Calculated properties

| Compound | Space group | System | Theory | Remark | Result | lab value |
|---|---|---|---|---|---|---|
| MgSiSb2 | Pna21 | - | PBEsol | - | mean electron mass 0.35 m_e | - |
| In2Sc3N5 | C2/m | - | r²SCAN | doubtful: it includes the strain energy of another functional's geometry | energy of formation -1.3 eV/atom | - |
| Ni2AgSn | Fm-3m | - | MACE-MPA-0 (machine-learned potential) | - | volume 15 Å³/atom | - |
| Lu2GaAlO6 | R3 | - | PBEsol | - | hole mass (harmonic mean over directions) 1.661 m_e; shear modulus (Hill average) 84.45 GPa; Young's modulus (Hill average) 221.0 GPa; elastic constant C11 335.5 GPa; elastic constant C12 156.0 GPa; elastic constant C13 127.6 GPa | - |
| cubic perovskite SrNbO3 | Pm-3m | - | LDA | - | volume 13 Å³/atom | SrNbO3 (Pnma): volume = 13.07 Å³/atom (diffraction) |
| TaNbV2O10 | Pm | +2% uniaxial strain parallel to [010] | MACE-MPA-0 (machine-learned potential) | - | volume 14 Å³/atom | - |
| Sb4Se3Te3 | - | sheet, +4.5% biaxial strain in its plane | LAK | - | mean electron mass 0.15 m_e | - |
| Pt2Cu2InAl | P-6m2 | - | PBE | - | density of states at the Fermi level 0.295 states/eV per atom | - |
| Y3Sc3InN7 | R3m | - | PBE | - | lattice constant a 3.347 Å; lattice constant c 56.73 Å; density 5.562 g/cm³; mean distance to the nearest neighbour 2.342 Å | - |
| CdIn2GeO6 | P-6m2 | pressure: 7.5 GPa | r²SCAN+rVV10 | - | density of states within about 0.2 eV of the Fermi level 0.073 states/eV per atom | - |
| IrIn6Sn2O8 | Fm-3m | - | SevenNet-0 (machine-learned potential) | without LO-TO splitting | top optical phonon 520 cm-1 | - |
| ZB indium monophosphide | - | +1% equibiaxial strain in (001) | LDA | - | theoretical smallest direct gap 0.550 eV | unstrained InP (F-43m): band gap = 1.34 eV (298 K) |
| GaAlP2 | P3m1 | +2% axial strain along [1-100] at fixed cross-section | r²SCAN | - | energy relative to the unstrained cell 4.158 meV/atom; uniaxial stress, positive in tension 3.220 GPa | - |
| SnGeSb2Te5 | R3m | - | HSE03 | - | theoretical smallest direct gap 0.214 eV | - |
| CaCdBr4 | P2/m | - | HSE06@PBE | - | theoretical smallest direct gap 4.138 eV | - |
| ZnCd3Te4 | P-43m | - | PET-OMat-S (machine-learned potential) | - | energy of formation -0.5 eV/atom | - |
| FePd | P63/mmc | -1% biaxial strain in the (0001) plane | MEAM (force field) | - | energy relative to the unstrained cell 2.754 meV/atom; mean in-plane stress, positive in tension -3.328 GPa | - |
| ZrVCl6 | Fm-3m | - | r²SCAN | not the ground state | net moment 0.4 μB/atom | - |
| In3GaTe4 | I422 | +1.5% biaxial strain in the (110) plane | r²SCAN | - | volume 33 Å³/atom | - |
| FeTe (ferrous telluride) | Fm-3m | - | HSE06 | not the ground state | largest spin moment on one atom 3.463 μB | FeTe (P4/nmm): ordered moment = 2 μB (for Fe, approximate value, slight excess Fe, neutron diffraction) |
| Li4BiNi3O8 | R-3m | - | r²SCAN | - | theoretical gap between filled and empty bands at the mesh's k-points, which can be wider than the band gap (0 if under 0.1 eV) 0.00 eV | - |
| Al4Sb3As | P-43m | - | PET-OMAD-S (machine-learned potential) | - | volume 27 Å³/atom | - |
| In3AlN4 | Pm | -1.5% equibiaxial strain in (001) | HSE06@PBE | - | theoretical band gap 1.4 eV | - |
| Al3GaO6 | Cm | -1.5% equibiaxial strain in (010) | PBEsol | without LO-TO splitting | top optical phonon 825 cm-1 | - |
| RuCo4Si10 | I4/mmm | - | PET-OMat-S (machine-learned potential) | - | volume 13 Å³/atom | - |
| Fe2Co2PtNi7 | Pmm2 | +4.5% equibiaxial strain in (001) | PBE | - | lattice constant a 3.731 Å; lattice constant b 3.789 Å; lattice constant c 10.00 Å; density 9.810 g/cm³; mean distance to the nearest neighbour 2.481 Å; shortest distance from Co to its first shell of neighbours 2.452 Å | - |
| CdHgTe2 | Cm | Cm site ordering, fraction of unlike pairs = 39% | PBEsol | - | volume 34 Å³/atom | - |
| MgMnTi4O8 | F-43m | - | PBE | - | density of states within about 0.4 eV of the Fermi level 0.489 states/eV per atom; spin polarisation near the Fermi level -30.63 %; largest spin moment on one atom 4.382 μB | - |
| cubic perovskite caesium tin bromide | - | -1% uniaxial strain parallel to [110] | PBE | - | lowest optical phonon at the zone centre (negative if imaginary) -34.47 cm⁻¹ | - |
| Cs2LiBiCl6 | P4/mmm | - | PBEsol | - | energy of formation -1.6 eV/atom | - |
| Hf2Ti2NbN5 | I4mm | - | PBEsol | - | theoretical band gap 0.0 eV | - |
| BaAl2HfO6 | R32 | - | PBEsol | - | energy of formation -3.0 eV/atom | - |